Calculated properties

[DFT (r2SCAN)] Ti5TaIr6 (Immm): computed band gap = 0.00 eV
[hybrid DFT (HSE06)] beta-BaZn2As2 (I4/mmm): computed band gap = 0.33 eV [observed: band gap = 0.23 eV (tetragonal ThCr2Si2-type (beta), ceramic, four-probe dc conductivity)]
[DFT (r2SCAN)] rubidium metasilicate (P21/c): computed band gap = 4.20 eV
[r2SCAN+rVV10] C10H18O7 (P21): computed band gap = 5.34 eV
[hybrid DFT (HSE06)] LiPuZrSe4 (Imma): computed band gap = 0.98 eV
[hybrid DFT (HSE06)] Tl5AsS4Cl2 (Amm2): computed band gap = 1.92 eV
[DFT (r2SCAN)] Sr2LaNbN4 (Pmn21): computed band gap = 2.09 eV
[hybrid DFT (HSE06)] SnGe2O6 (C2/c): computed band gap = 4.22 eV
[hybrid DFT (HSE06)] MnSn2Cl6 (P42/mnm): computed band gap = 3.47 eV
[hybrid DFT (HSE06)] Au3Bi (Pmmn): computed band gap = 0.00 eV
[hybrid DFT (HSE06)] CeYSbI2 (P3m1): computed band gap = 0.00 eV
[hybrid DFT (HSE06)] cubic Ba2BiTaO6: computed band gap = 3.72 eV [observed: Ba2BiTaO6 (R-3): band gap = 3.2 eV (film, 40 nm, optical absorption)]
[hybrid DFT (HSE06)] C13H11N3OS (P-1): computed band gap = 3.73 eV
[hybrid DFT (HSE06)] CsCd2VCl8 (P-1): computed band gap = 2.90 eV
[hybrid DFT (HSE06)] Ti3VSb2(PO4)6 (R3): computed band gap = 0.97 eV
[hybrid DFT (HSE06)] double perovskite NaCa2IO6: computed band gap = 4.89 eV
[DFT (r2SCAN)] LaPtCrO6 (P-31c): computed band gap = 0.35 eV
[DFT (r2SCAN)] Y2TiNbGe2 (P-4m2): computed band gap = 0.00 eV
[hybrid DFT (HSE06)] Sr2TiMoO6 (C2/m): computed band gap = 0.53 eV
[hybrid DFT (HSE06)] Li2HgPuCl8 (P2/m): computed band gap = 2.23 eV
[hybrid DFT (HSE06)] MgRhOsO6 (P42nm): computed band gap = 0.79 eV
[hybrid DFT (HSE06)] Li2CuSb (F-43m): computed band gap = 0.94 eV
[r2SCAN+rVV10] CaGa6Se10 (C2): computed band gap = 1.91 eV
[hybrid DFT (HSE06)] Y2OSeF2 (P63/m): computed band gap = 3.86 eV
[hybrid DFT (HSE06)] C10H10ClNO3 (P-1): computed band gap = 3.17 eV
[hybrid DFT (HSE06)] BaAg2SiSeS3 (P1): computed band gap = 1.79 eV
[hybrid DFT (HSE06)] Cs4Zn2PbSn (Amm2): computed band gap = 0.90 eV
[DFT (r2SCAN)] YCrB4-type TmAlB4 (remark: 4f levels left out): computed band gap = 0.00 eV
[DFT (r2SCAN)] BiP5O14 (Pnma): computed band gap = 6.03 eV
[r2SCAN+rVV10] Cs6AgO2 (C2/m): computed band gap = 0.00 eV
[hybrid DFT (HSE06)] MnCr2TiSe6 (R3): computed band gap = 0.54 eV
[hybrid DFT (HSE06)] magnesium tetrafluoroborate (C2/m): computed band gap = 10.78 eV